With PBEsol, we obtain for Cs2Ag4Cl4IBr in Pm, #6 (-0.8% uniaxial strain along [001]) a lattice constant a of 7.764 Å, a lattice constant b of 5.757 Å, a lattice constant c of 8.746 Å, a density of 4.679 g/cm³, a mean distance to the nearest neighbour of 2.742 Å and a shortest distance from Ag to its first shell of neighbours of 2.553 Å. Calculations on tetragonal cesium superoxide in I4/mmm, #139 (at 1.5 GPa) with PBE yield a volume of 22.7 Å³/atom. In experiments on CsO2 (I4/mmm) at ambient pressure, the volume is 24.55 Å³/atom (diffraction). Calculations on the iridium gold germanide IrAuGe2 in Pmn2_1, #31 with PET-OMAD-S (machine-learned potential) yield a lowest optical phonon at the zone centre (negative if imaginary) of 48.44 cm⁻¹. With r2SCAN, we obtain for intermetallic NiCd3 in Pm-3m, #221 an elastic constant C44 of 44.35 GPa, a Poisson's ratio (Hill average) of 0.359, a longitudinal speed of sound in a polycrystal of 3.733 km/s, a transverse speed of sound in a polycrystal of 1.751 km/s and an elastic Debye temperature of 225.9 K.